Comparing methods with experiment: lattice constant a

### Li3LaAs2 (P-3m1)
| source | value | notes |
|---|---|---|
| HSE06 hybrid DFT | 4.335 Å | calculated |
| DFT (PBEsol) | 4.308 Å | calculated |
| r2SCAN meta-GGA | 4.339 Å | calculated |
| lab | 4.357 Å | single crystal, single-crystal X-ray diffraction |

### SrPdSi (P213)
| source | value | notes |
|---|---|---|
| r2SCAN meta-GGA | 6.527 Å | calculated |
| lab | 6.5 Å | - |

### Cs2MoBr6 (Fm-3m)
| source | value | notes |
|---|---|---|
| r2SCAN meta-GGA | 10.81 Å | calculated |
| lab | 10.7 Å | cubic |

### CaNiGe (P4/nmm)
| source | value | notes |
|---|---|---|
| r2SCAN meta-GGA | 4.167 Å | calculated |
| lab | 4.193 Å | X-ray diffraction |